Calculated properties

silicon(IV) fluoride (SiF4) in I-43m, No. 217 / RS-DDH / computed band gap Eg 14.69 eV
Heusler MnCo2Ge, -1% biaxial strain in the (111) plane / HISS / computed band gap Eg 0.00 eV; vs measured: unstrained MnCo2Ge (L21 Heusler, Fm-3m): band gap = 0 eV (metallic, no gap)
NbNi2 in P63/mmc, -2% biaxial strain in the (0001) plane / PBEsol / computed band gap Eg 0.00 eV
C18H4I4N4S4 in P-1, No. 2 / HSE06 / computed band gap Eg 2.11 eV
beta-plumbous oxide / rev-vdW-DF2 / computed band gap Eg 2.05 eV; vs measured: band gap = 2.8 eV (massicot (β), approximate value)
As3Cl14Br in I4/m, No. 87 / HSE06 / computed band gap Eg 1.67 eV
Ti2CoPd in P4/mmm, No. 123 / HSE06 / computed band gap Eg 0.00 eV
MgIn2SeSTe2 in P1, No. 1, P1 order with 50% unlike pairs / PBE0+SOC / computed band gap Eg 1.67 eV
CuTi2Sb3 in P-4m2, No. 115, +1.8% shear strain between [100] and [001] / HSE06 / computed band gap Eg 0.00 eV
Ta5W4Co in P4/mmm / HSE06 / computed band gap Eg 0.00 eV
Ti6IrS2 in P-62m, No. 189 / LDA / computed band gap Eg 0.00 eV
C11H17NO3 in P1, No. 1, at 4 GPa / PBEsol+D3(BJ) / computed band gap Eg 4.07 eV